Calculated properties

PET-OMAD-S (machine-learned potential) gives Al2Se2Te (I4_1md) a bulk modulus of 24 GPa. MACE-MPA-0 (machine-learned potential) predicts that NaLa2InTe4 (P2/m) has a bulk modulus of 26 GPa. RPA@r²SCAN predicts that LaYO2F2 (P4mm) (remark: doubtful: the cell and its end members may not have kept one structure) has an energy of mixing from YOF and LaOF in the P4/nmm structure of 29.19 meV/atom. DFT-PBEsol predicts that LaAgAu2 (I4/mmm) has a density of states within about 0.2 eV of the Fermi level of 0.430 states/eV per atom and a mean Fermi velocity of 6.753 10⁵ m/s. DFT-r2SCAN gives BeCu2Br4 (I-42m) a formation energy of -0.8 eV/atom. DFT (LDA) predicts that NaLiCdSnS3Se (P1) has a calculated band gap of 1.2 eV. r²SCAN+SOC gives Hf4PtPd (P4/mmm) (-2.4% uniaxial strain along [001]) a volume of 19 Å³/atom. DFT-PBEsol predicts that aluminum (Cmcm) has a volume of 17 Å³/atom. Experiment gives Al (Fm-3m) a volume of 16.60 Å³/atom (diffraction). DFT-r2SCAN gives LiZn2ScO4 (I-42m) a lowest optical phonon at the zone centre (negative if imaginary) of 151.8 cm⁻¹, a mean electronic relative permittivity of 3.667, a long-wavelength refractive index (mean over directions) of 1.915 and a birefringence (extraordinary less ordinary index) of 0.032. HSE12 gives BaPt3 (R-3m) (-4.5% axial strain in the [11-20] direction) (remark: without LO-TO splitting) a highest zone-center phonon frequency of 201 cm-1. DFT-r2SCAN gives Ga6AlAsSb6 (Imm2) a formation energy of -0.3 eV/atom. DFT-r2SCAN gives MgB2GeN4 (I-42m) (uniaxially strained by +2.4% along [100], zero transverse strain) an energy relative to the unstrained cell of 5.542 meV/atom and a uniaxial stress, positive in tension of 8.652 GPa. MACE-MPA-0 (machine-learned potential) predicts that Zr3VCo2 (Fmm2) has a volume of 17 Å³/atom. SOGGA gives CuIn2AsSe2 (I-4m2) (remark: without LO-TO splitting) a highest zone-center phonon frequency of 221 cm-1. DFT-r2SCAN gives rock-salt strontium oxide (Fm-3m) (-2.4% axial strain in the [111] direction) a static dielectric constant of 16. As measured, unstrained SrO (rocksalt, Fm-3m) has a static permittivity of 13.1. r²SCAN-L predicts that ordered PbGe0.5Si2.5 (P3m1) has a density of states within about 0.2 eV of the Fermi level of 0.151 states/eV per atom. vdW-DF-cx predicts that Hf3CO2 (Immm) (biaxial ε∥ = +2%, (001) plane) has a calculated band gap of 0.0 eV. DFT-r2SCAN predicts that Cd4PbS5 (I4/mmm) has a density of 6.283 g/cm³, a mean distance to the nearest neighbour of 2.691 Å, a lattice constant a of 3.962 Å, a lattice constant c of 27.52 Å and a mean distance from the Pb site to its 6 nearest neighbours of 2.835 Å. optPBE-vdW predicts that RhNiAl2 (Cmmm) (remark: without LO-TO splitting) has a highest zone-center phonon frequency of 340 cm-1. PET-OMat-S (machine-learned potential) predicts that ordered Ti3Mo0.5W0.5Co2 (I4/mmm) has a volume of 14 Å³/atom. DFT-PBEsol gives K2Li4BiAs (Pmm2) a longitudinal speed of sound in a polycrystal of 3.261 km/s, a transverse speed of sound in a polycrystal of 1.909 km/s and an elastic Debye temperature of 213.8 K. MACE-MPA-0 (machine-learned potential) predicts that CuAlTe2 (R3m) has a volume of 28 Å³/atom. rev-vdW-DF2 gives trigonal Se (P3121) (-3% biaxial strain in the (10-10) plane) a volume of 25 Å³/atom. Experiment gives unstrained Se (P3121) a volume of 26.10 Å³/atom (diffraction). HISS gives In7P5Sb2 (R3m) a mean electron effective mass of 0.07 m_e. DFT-PBEsol predicts that Cs2KInBr4 (P2/m) (at a pressure of 6 GPa) has a calculated smallest direct gap of 2.366 eV. MACE-MPA-0 (machine-learned potential) predicts that ScPdNiIn (F-43m) (remark: without LO-TO splitting) has a highest zone-center phonon frequency of 190 cm-1. MS0 gives La3Cd2 (I4/mmm) a formation energy of -0.3 eV/atom. PET-OMat-S (machine-learned potential) predicts that AgSn2As3 (Cc) has a lowest optical phonon at the zone centre (negative if imaginary) of 25.22 cm⁻¹. DFT-PBEsol gives SnSi3CGe3 (Amm2) a lattice constant a of 3.653 Å, a lattice constant b of 8.222 Å, a lattice constant c of 9.801 Å, a density of 4.883 g/cm³ and a mean distance to the nearest neighbour of 2.228 Å. ωB97X gives BaAs2P (C2/m) a calculated smallest direct gap of 5.697 eV. r²SCAN+D3(BJ)-ATM predicts that CsNaPdH2 (I4mm) (biaxial ε∥ = -1.5%, (001) plane) has an energy relative to the unstrained cell of 1.245 meV/atom and a mean in-plane stress, positive in tension of -0.623 GPa. DFT-HSE06 gives rubidium tetrachloropalladate (P4/mmm) a calculated smallest direct gap of 3.322 eV.